With r2SCAN, we obtain for the (100) facet of monoclinic barium yttrium aluminum oxide (Ba2YAlO5) (#14) (O-terminated, with Ba beneath, from the bulk band edges) an ionization potential of 6.0 eV.
With r2SCAN with HSE06 band edges, we obtain for a fluorine dopant on an oxygen site in rhombohedral SrZr4(AsO4)6 (#148) (18f (0.08, 0.22, 0.7)) a (+/−) transition level above the valence band of 3.02 eV and a (+/−) transition level below the conduction band of 3.38 eV.
Calculations on an oxygen vacancy in rhombohedral CaSi(BO3)2 (#148) with HSE06 yield a (2+/0) transition level above the valence band of 4.29 eV, a (2+/0) transition level below the conduction band of 3.56 eV, an acceptor ionization energy (0/−) of 6.55 eV, a (0/−) acceptor level below the conduction band of 1.30 eV, a (−/2−) double acceptor level above the valence band of 7.34 eV and a (−/2−) double acceptor level below the conduction band of 0.51 eV.
Calculations on the (21-30) surface of Zr6FeTe2 (P-62m) (ending in Zr over Zr, Zr, Te, Fe, Zr, half a plane of Zr and Zr) with r2SCAN yield a work function of 3.5 eV.
Calculations on tetragonal barium titanium sulfide (Ba3TiS5) (#140) with r2SCAN+rVV10 yield an average volume per atom of 27 Å³/atom. Experimentally, Ba3TiS5 (I4/mcm) has a volume of 27.40 Å³/atom (diffraction).
With r2SCAN, we obtain for monoclinic AgSiF5(110) (#15) (terminated by 2 F, with Si beneath and, on the other side, Ag-terminated, with F beneath) a mean surface excess energy per unit area of 0.28 J/m2, an onset of empty surface states below the bulk CB edge of 0.37 eV and a half the trace of the mean surface stress tensor (tensile positive) of 0.4 N/m.
Calculations on triclinic C6H12Ga4O18P6(10-1) (#2) (terminated by half a plane of O, with half a plane of H, half a plane of H, half a plane of O and CO beneath, from the bulk band edges) with r2SCAN+rVV10 yield an ionization potential of 9.0 eV.
With r2SCAN, we obtain for a random substitutional alloy of (LuxGd1−x)2O3 (x = 0.375) (#206) a mean separation between nearest-neighbor lutetium and oxygen atoms of 2.25 Å and a mean separation between nearest-neighbor gadolinium and oxygen atoms of 2.32 Å.
Calculations on Be on B's site in Ba2BN2F (Pnma) with r2SCAN with HSE06 band edges yield a zero-phonon energy for electron capture at a centre of charge 0 of 2.68 eV, a relaxation energy for electron capture in charge state 0 of 0.61 eV, a mean phonon energy of the q → q − 1 electron-capture transition with q = 0 of 48 meV, a Huang–Rhys factor (lower bound) for electron capture in the 0 charge state of 12.6, a classical electron capture barrier ΔEb (initial charge 0) of 1.75 eV and a peak emission energy Eem for electron capture at charge 0 (if radiative) of 2.07 eV.
With r2SCAN, we obtain for tetragonal vanadium antimonate (#109) an average volume per atom of 11 Å³/atom.
Calculations on the (101) surface of TiCo2B4 (Immm) (ending in half a plane of Ti over B) with r2SCAN yield an out-of-plane displacement of outer titanium atoms (positive away from the slab centre) of -0.11 Å.
Calculations on a barium vacancy in orthorhombic Ba5Si2N6 (#19) (on the 4a site, fractional coordinates 0.17, 0.74, 0.23) with r2SCAN with HSE06 band edges yield a luminescence band width at 300 K for capture of an electron by the defect with charge -1 of 0.47 eV.